How well do first-principles methods describe Co2FeSi (Fm-3m)?

### Formation energy
| source | value | notes |
|---|---|---|
| OFR2 | -0.375 eV/atom | calculated |
| revPBE | -0.345 eV/atom | calculated |
| r2SCAN+D3 | -0.447 eV/atom | calculated |
| MACE-MPA-0 (machine-learned potential) | -0.352 eV/atom | calculated |
| PET-OMat (a learned potential that was trained on PBE), at its own relaxed structure and not DFT's | -0.367 eV/atom | calculated |
| LDA | -0.386 eV/atom | calculated |
| revTPSS | -0.454 eV/atom | calculated |
| GGA-PBE | -0.359 eV/atom | calculated |
| HSE06+D3 | -0.567 eV/atom | calculated |
| BEEF-vdW, with its ensemble's spread | -0.348 eV/atom | calculated |
| GGA-PBEsol | -0.393 eV/atom | calculated |
| HSE06 | -0.55 eV/atom | calculated |
| r²SCAN | -0.416 eV/atom | calculated |
| PBE0 | -0.498 eV/atom | calculated |
| lab | -154 kJ/mol, or -0.398 eV/atom | formation enthalpy, powder, 298 K, high-temperature direct synthesis calorimetry |

### Net moment
| source | value | notes |
|---|---|---|
| v2-sregTM | 1.44 μB/atom | calculated |
| vdW-DF | 1.35 μB/atom | calculated |
| PBE+D2 | 1.325 μB/atom | calculated |
| LDA | 1.212 μB/atom | calculated |
| HSE06 | 1.5 μB/atom | calculated |
| GGA-PBE | 1.356 μB/atom | calculated |
| PW91 | 1.29 μB/atom | calculated |
| r²SCAN | 1.495 μB/atom | calculated |
| PBE0 | 1.5 μB/atom | calculated |
| GGA-PBEsol | 1.316 μB/atom | calculated |
| BEEF-vdW | 1.382 μB/atom | calculated |
| MGGAC | 1.497 μB/atom | calculated |
| RPBE | 1.402 μB/atom | calculated |
| PBE+D3 | 1.345 μB/atom | calculated |
| lab | 1.492 μB | saturation moment per atom, L2_1 Heusler, 5 K, SQUID magnetometry |

### Lattice constant a
| source | value | notes |
|---|---|---|
| LDA | 5.484 Å | calculated |
| r²SCAN | 5.6 Å | calculated |
| optB86b-vdW | 5.59 Å | calculated |
| r2SCAN+D3 | 5.576 Å | calculated |
| revPBE | 5.66 Å | calculated |
| r2SCANh | 5.595 Å | calculated |
| GGA-PBE | 5.62 Å | calculated |
| GGA-PBEsol | 5.548 Å | calculated |
| PBE0 | 5.612 Å | calculated |
| HSE06 | 5.615 Å | calculated |
| rVV10 | 5.643 Å | calculated |
| AM05 | 5.539 Å | calculated |
| vdW-DF2 | 5.742 Å | calculated |
| RPBE | 5.673 Å | calculated |
| lab | 5.64 Å | bulk |
| lab | 5.66 Å | L2_1, single crystal, Laue diffraction |